DFT results

With r2SCAN meta-GGA, we obtain for N₄Sc₂Ti₃ [P-3m1] (+2% biaxial strain in the (0001) plane) a volume of 11.6 Å³/atom.

Calculations on Bi₂CdLa₂O₂Zn [P-4m2] with BEEF-vdW yield a lowest optical phonon frequency at Γ (imaginary shown as negative) of 24.47 1/cm.

With r2SCAN meta-GGA, we obtain for InPd₃Sn₂ [P6/mmm] (P6/mmm order with 60% unlike pairs) a volume of 20.5 Å³/atom.

Calculations on HgMgMn₂Te₄ [R3m] with MACE-MPA-0+D3(BJ) (machine-learned potential) (remark: not the ground state) yield a volume of 32.9 Å³/atom.

Calculations on Cd₂HgTe₅Zn₂ [R3m] (R3m order with 10% unlike pairs) with HSE06 hybrid DFT (remark: doubtful: it includes the strain energy of another functional's geometry) yield an energy measured from that of the R3m ordering with an unlike-pair fraction of 20% of 0.197 meV/atom.

With PBEsol+D3(BJ), we obtain for GeInMg₂Sr [I4mm] a density of states N(E) averaged over approximately E_F ± 0.2 eV of 0.281 states/eV per atom.

Calculations on Co₆Ge₂NiSi₂ [P3m1] with r2SCAN meta-GGA yield a calculated VBM–CBM gap of 0.00 eV.

With TM, we obtain for Al₂Ga₃In₂P₇ [R3m] (+1.5% uniaxial strain along [1-100]) a calculated VBM–CBM gap of 1.11 eV.

Calculations on AgGaSe2 [P3m1] with PET-MAD-S 1.6 (machine-learned potential) yield a volume of 21.8 Å³/atom. Experiment gives AgGaSe2 (I-42d) a volume of 24.42 Å³/atom (diffraction).

Calculations on BaMg2Si2O7 [C2/c] with rigid-ion Morse (force field) yield a volume of 13.3 Å³/atom. When BaMg2Si2O7 (C2/c) is measured, the volume is 13.19 Å³/atom (diffraction).

With DFT-LDA, we obtain for BaHO₂V [P4/mmm] a density of states N(E) averaged over approximately E_F ± 0.2 eV of 0.562 states/eV per atom, a spin polarisation near the Fermi level of -1.40 % and a largest local magnetic moment (spin contribution) of 0.388 μ_B.

Calculations on AuInNi₄ [P-6m2] with r2SCAN meta-GGA yield a density of states N(E) averaged over approximately E_F ± 0.2 eV of 0.907 states/eV per atom.

Calculations on Mo [Im-3m] (-0.75% biaxial strain in the (111) plane) with AM05 yield a volume of 15.2 Å³/atom. Experimentally, unstrained Mo (Im-3m) has a volume of 15.57 Å³/atom (diffraction).

Calculations on AgAuLa₂O₄ [P-1] with SCAN yield a calculated E_g^dir of 2.080 eV.

Calculations on BaIn₃Mg [I-4m2] with r²SCAN+D4 yield a density of states N(E) averaged over approximately E_F ± 0.2 eV of 0.309 states/eV per atom.

Calculations on SSe₉Sn₃Ta₂ [P3m1] with HSEsol yield a calculated VBM–CBM gap of 0.00 eV.

With HSE06@PBE, we obtain for Cd₄O₈SiSn [P2/m] (at 1.5 GPa) a calculated VBM–CBM gap of 2.23 eV.

With optB88-vdW, we obtain for FN₅Y₆ [C2/m] (+2% biaxial strain in the (001) plane, other dimensions held) a density of states N(E) averaged over approximately E_F ± 0.4 eV of 0.221 states/eV per atom.

With DD-r²SCANH, we obtain for CrH₆La [R-3m] (remark: not the ground state) a largest local magnetic moment (spin contribution) of 2.210 μ_B.

With rev-vdW-DF2, we obtain for CrF₆ [R-3] a calculated VBM–CBM gap of 1.75 eV.

Calculations on CuLa₂PdSi₄ [Amm2] with MN12-SX yield a calculated VBM–CBM gap of 0.00 eV.

Calculations on CoMn₃Ta₂ [R-3m] with OFR2 yield a density of states N(E) averaged over approximately E_F ± 0.2 eV of 1.054 states/eV per atom.

Calculations on MnRhBi3 [Cmmm] with MACE-MPA-0 (machine-learned potential) yield a volume of 25.8 Å³/atom.

With AM05, we obtain for AgSc₂ [I4/mmm] (remark: doubtful: it includes the strain energy of another functional's geometry) a ΔE_f of -0.13 eV per atom.

Calculations on PdSb [Cmcm] with r2SCAN meta-GGA yield a reflectivity at 589 nm of 73.53 %, a real part of the complex refractive index at 589 nm of 1.679, an optical constant k at λ = 589 nm of 4.265, a real part of the complex refractive index at 193 nm of 1.330 and an optical constant k at λ = 193 nm of 2.019.

Calculations on IrNi₃V₄ [R-3m] (at 6 GPa) with DFT (PBEsol) yield a volume change of -2.429 %.

Calculations on LuOPV [Pmma] (+2% biaxial strain in the (100) plane) with HSEsol yield a calculated VBM–CBM gap of 1.03 eV.

With DFT-LDA, we obtain for Co₄MoPt [F-43m] (+3% biaxial strain in the (001) plane) a net magnetization of 0.43 Bohr magnetons per atom.

With DFT-LDA, we obtain for Co₆MnTi [P4/mmm] (+0.5% biaxial strain in the (001) plane) a net magnetization of 0.03 Bohr magnetons per atom.

Calculations on Cd₂Pb₂Se₅Sn [P1] with DFT (PBEsol) yield a D_calc of 7.494 g/cm3 and a ⟨d_NN⟩ of 2.874 Å.

Calculations on In₂NP [P3m1] with r2SCAN meta-GGA yield a ΔE_f of -0.07 eV per atom.

With HISS, we obtain for Mn₃Nb₂Pt [P6₃/mmc] (remark: doubtful: it relaxed to a cell whose proportions differ from the given one's by over 8%) a calculated VBM–CBM gap of 0.00 eV.